With r2SCAN, we obtain for Ti$_{2}$TaNbRe$_{2}$Au$_{2}$ in Pmma a density of 14.46 g/cc, an energy relative to competing phases of 4 meV per atom, a cohesive energy (E$_{coh}$) of 6.10 eV per atom and a Fermi-level density of states of 0.33 per eV per atom. Calculations on TiMnAl in Imma with r2SCAN yield an RMS Fermi velocity v$_{F}$,rms of 3.34 10⁵ m/s, a Drude plasma frequency for E ∥ a of 4.24 eV, a b-axis plasma energy ħω_p of 2.99 eV and a c-axis plasma frequency of 4.04 eV. With r2SCAN, we obtain for Cu$_{18}$Au$_{6}$TlTe in Amm2 a highest Γ-point phonon frequency without LO–TO splitting of 215 cm^-1. Calculations on Nb14IrAl6C7 in P63/m with r2SCAN yield a total magnetic moment per atom of 0.00 μB/atom. With r2SCAN, we obtain for the (10-1) surface of Hf9Ta7N24 in C2 a surface formation energy of 1.72 J m⁻². With r²SCAN+rVV10, we obtain for delta-Gd$_{2}$Si$_{2}$O$_{7}$ in Pnma a shear modulus of elasticity of 62 GPa and a Young's modulus of elasticity of 157 GPa. With r2SCAN, we obtain for Ba$_{2}$Zr$_{2}$Al$_{7}$ in P-3m1 a volume per atom of 29.3 Å³ per atom. Calculations on Sr$_{3}$Hg$_{9}$TeS$_{11}$ in P1 with HSE06 yield a calculated energy band gap of 2.25 eV. With rev-vdW-DF2, we obtain for PbSe in Cmcm a volume per atom of 28.8 Å³ per atom. As measured, PbSe (Fm-3m) has a volume of 28.67 Å³/atom (298 K, diffraction). Calculations on VRh in P4/mmm with r2SCAN yield a volume per atom of 13.4 Å³ per atom. When it is measured, the volume is 13.58 Å³/atom (diffraction). Calculations on MgBeSn$_{2}$P$_{4}$ in I-4 with HSE06 yield a volume per atom of 22.2 Å³ per atom. Calculations on the YAc$_{8}$Sc$_{7}$O$_{24}$ (011) surface in P-1 with r2SCAN yield a surface formation energy of 1.21 J m⁻². With r²SCAN+U, with faces that a learned potential relaxed and DFT didn't, we obtain for CaCu$_{3}$O$_{4}$ in Pm-3n a formation energy of a 5 nm nanoparticle from MLIP-relaxed slabs (no DFT relaxation) of -1.330 eV per atom. With PBEsol, from the Fermi surface, we obtain for Ni$_{7}$Si in Fm-3m a ⟨ħω_p⟩ of 3.69 eV. With PBEsol, we obtain for the Ti$_{2}$Al$_{2}$N (0001) surface in P-3m1 a surface formation energy of 1.05 J m⁻². Calculations on Rb2NaInAs2 in Ibam with r²SCAN+rVV10 yield a calculated energy band gap of 1.09 eV. Calculations on Sc4ZrN5 in I4/mmm (slab: large) with r2SCAN yield an energy of hydrogen adsorption with the regularized-restored SCAN (r²SCAN) functional of 0.00 eV. With r2SCAN, we obtain for BaZrP$_{2}$ in R-3m a total magnetic moment per atom of 0.00 μB/atom. With r²SCAN+rVV10, we obtain for the ZnTiN$_{2}$ (10-1) surface in P2$_{1}$ an ionization potential (IP) of 4.86 eV. Calculations on Sc$_{2}$Mg$_{13}$Si in P2$_{1}$/m with r2SCAN yield a volume per atom of 22.6 Å³ per atom. Calculations on LaMnSi in P4/nmm with HSE06 yield a formation enthalpy of -0.60 eV per atom. With HSE06, we obtain for Ti2ON2 in P1 a calculated energy band gap of 2.08 eV. Calculations on KCa$_{5}$Sb$_{3}$ in P4/nmm with r²SCAN+rVV10 yield a total magnetic moment per atom of 0.00 μB/atom. Calculations on GaGeTe in R-3m with r²SCAN+rVV10 yield a density of 5.40 g/cc, an energy relative to competing phases of -3 meV per atom and a cohesive energy (E$_{coh}$) of 3.48 eV per atom. As measured, it has a density of 5.3 g/cm³ (rhombohedral, directly measured, below X-ray density).